Compound, Space group, System, Functional, Volume V from the PBE functional revised for solids (PBEsol) [Å^3/atom], PBEsol formation enthalpy ΔH_f at 0 K [eV/atom], measured
LaZn2Al2, I4/mmm, compare: elements, GGA-PBEsol, 19.28, -0.454, volume = 20.29 Å³/atom (diffraction)